Ti₂Ni₄P₃ (space group P2₁/m); r2SCAN+rVV10; volume: 12 Å³ per atom
AlPO₄ (aluminum phosphate) (space group I-4); r2SCAN+rVV10; volume: 19 Å³ per atom [experiment: AlPO4 (P3121): volume = 12.89 Å³/atom (diffraction)]
Cs₆CdBr₆Cl₂ (space group Fm-3m); r2SCAN+rVV10; volume: 46 Å³ per atom
CuFeSc₂O₅ (space group Pmn2₁); r2SCAN+U; volume: 12 Å³ per atom
Ga₂Si (space group Pmma); r2SCAN; volume: 19 Å³ per atom
Cu₆Ni₃W₄S₂₀ (space group C2); r2SCAN+rVV10; volume: 17 Å³ per atom
MgHfAl (space group P-31m); r2SCAN; volume: 20 Å³ per atom
YRu2O5 (space group Pnma), no spin; r2SCAN+rVV10; volume: 11 Å³ per atom
VFe₂Ir (space group P4/mmm); r2SCAN; volume: 13 Å³ per atom
MgMn₂O₄ (magnesium manganite) (space group I4₁/amd); r2SCAN+U; volume: 11 Å³ per atom [experiment: volume = 10.88 Å³/atom (diffraction)]
Sn3NbTe5 (space group I-4); r2SCAN+rVV10; volume: 31 Å³ per atom
CoGe₇ (space group R-3m); r2SCAN; volume: 20 Å³ per atom